- orthorhombic tridymite (SiO2) [No. 20], (110) slab, 4.4 Å thick film: rigid-ion Morse (force field) surface formation energy 1.31 J/m^2 [lab value: SiO2 (phase not stated): mean surface energy 0.307 J/m² (silica)]
- Th2CeO6 [Immm], (001) surface, 11.7 Å film: HSE06 hybrid DFT EA 1.94 eV
- rutile GeO2(101) slab, 9.7 Å thick film: HSE06@PBE calculated minimum vertical band gap 3.414 eV [lab value: bulk GeO2 (rutile, P42/mnm): band gap 4.68 eV (10 K, optical absorption)]
- 2H-SiC, neutral carbon-site vacancy, silicon-rich, 36 atoms/cell: DFT-LDA (remark: doubtful: it includes the strain energy of another functional's geometry) defect formation enthalpy ΔHf 4.28 eV
- MnAsPO6 [No. 149]: LDA+U magnetization M 0.56 μB/atom
- Na2H6SnO6 [No. 148]: vdW-DF-C09 atomic volume 9.2 Å3/atom
- Ge3Sn [C2/m], (110) surface, 11.9 Å film, hydrogen-capped: DFT (PBEsol) EA 3.96 eV
- B2 CsCl(110) slab, 8.6 Å thick film: HSE06@PBE calculated E_gap 5.56 eV [lab value: bulk CsCl (CsCl type, Pm-3m): band gap 8.3 eV (mostly low-temperature values)]
- Be6TeS5 [Cm]: PET-MAD-S 1.6 (machine-learned potential) atomic volume 15.6 Å3/atom
- BiSb5S4Te5 [P1], neutral Sb vacancy (site 3 of 5), 30-atom cell, from the pure elements: r²SCAN+D3(BJ) defect formation enthalpy ΔHf 1.94 eV
- β-PbO: DFT-LDA electron effective mass 0.31 m₀
- Zn3S2Se(11-20) slab [No. 156], 3.9 Å thick film: DFT (PBE) ionization potential 5.96 eV
- Al6As5P(10-10) slab [No. 157], 12.1 Å thick film: PET-MAD-S 1.6 (machine-learned potential) surface formation energy 0.78 J/m^2
- Cd5HgS3Te3 [No. 156], phosphorus-on-tellurium substitution (site 2 of 3), 1 out of 9: r2SCAN meta-GGA calculated HOMO-LUMO energy gap ΔEHL 0.000 eV
- Na4Li2CdCl8 [I4/mmm]: PBE+D3(BJ) (remark: doubtful: it includes the strain energy of another functional's geometry) ΔHf -1.78 eV atom⁻¹
- SnSSe [P63mc], sheet, 2 layers: HSE06@PBE (remark: doubtful) EA 5.37 eV
- In2Ga3AlP6 [No. 5]: HSE06@PBE calculated E_gap 2.12 eV
- In2ScAlO6 [R3]: DFT (PBEsol) εs 14.9
- NbMoSe4 [P-6m2], neutral Se vacancy (next to 3 Mo), 24-atom cell, from the pure elements: r²SCAN+D3(BJ) defect formation enthalpy ΔHf 3.51 eV
- SrSi2 [R-3m], (11-20) surface, 7.8 Å film: PW91 mean density of states in a window of roughly ±0.2 eV centred on EF 0.489 states/eV per atom
- Sc2InGaO6 [No. 146], neutral scandium-site vacancy (site 1 of 2), 40-atom supercell, elemental reference states: DFT-LDA (remark: doubtful: it includes the strain energy of another functional's geometry) defect formation enthalpy ΔHf 14.05 eV
- GeBi2Te4, neutral antisite tellurium on the bismuth sublattice in a sheet, 28-atom simulation cell, biaxially strained in-plane by +1%, relative to the pure elements: r2SCAN meta-GGA (remark: doubtful: it includes the strain energy of another functional's geometry) defect formation enthalpy ΔHf 1.60 eV
- rhombohedral BiFeO3 [No. 161]: DFT (PBEsol) maximum local spin moment 3.611 Bohr magnetons [lab value: ordered moment 3.9 μB (for Fe, give or take 0.2, including the spin that spreads onto neighbouring oxygen, at 5 K, by inelastic neutron scattering, on a single crystal)]
- lonsdaleite Si(0001) slab, hydrogen-terminated film, 9.5 Å thick: GLLB-SC calculated minimum vertical band gap 2.150 eV [lab value: bulk Si (Fd-3m): smallest direct gap 3.4 eV (298 K, at Γ)]